formula; space group; case; method; remark; theoretical widest DOS gap near the Fermi level EF [eV]; theoretical energy of the lowest unoccupied state relative to the highest occupied state [eV]; experiment
Hf₃ZrSe₈; No. 164; -; hybrid DFT (HSE06); -; 0.796; 0.796; -
α-Si₃N₄; No. 159; neutral point defect V_N (site 4 of 4), 28-atom cell; DFT (r2SCAN); -; 2.974; 0.000; undoped Si3N4 (P31c): optical gap = 5.6 eV (powder, diffuse reflectance edge)
ScAlN₂; No. 8; point defect Ge_Al (site 1 of 2), 1 in 9; DFT-PBE; -; 2.094; 0.000; -
Cs2SnBr3I3; Fmm2; Te substituting for Br (site 2 of 2), 1 in 12; r2SCAN+rVV10; -; 0.490; 0.490; undoped Cs2SnBr3I3 (cubic, Fm-3m): band gap = 1.43 eV
Ag₃CuI₄; No. 215; neutral point defect Hᵢ, 32-atom cell; DFT-PBE; doubtful: the moment doesn't fit the electron count, so bands are partly filled on this k-mesh; 1.052; 0.000; -
Cs₃RbCl₄; No. 65; -; HSE03; -; 6.025; 6.025; -
MgCo2O4; Fd-3m; -; DFT-PBE; -; 0.894; 0.894; -
Mg2Zn3O5; R3m; F substituting for O (site 4 of 5), 1 in 15; TPSS; -; 1.080; 0.000; Zn0.6Mg0.4O (alloy, wurtzite, P63mc): optical gap = 4.35 eV (film, 298 K, approximate, excitonic absorption edge, barrier layers, optical transmittance)
hexagonal La2O3; P-3m1; neutral O vacancy (4-fold site), 30-atom cell; DFT (r2SCAN); -; 3.320; 0.662; undoped La2O3 (P-3m1): band gap = 5.4 eV (single crystal, optical absorption edge)
Ga₅PAs₄; No. 8; point defect Se_As (site 1 of 4), 1 in 20; r2SCAN+D3(BJ)-ATM; -; 1.183; 0.000; undoped Ga5PAs4 (alloy, F-43m): band gap = 1.62 eV (300 K)
MgTaNbO6; P-421m; -; HSE06@PBE; -; 4.371; 4.371; -
SnGe3Si2N8; Pm; -; r2SCANh; -; 3.511; 3.511; -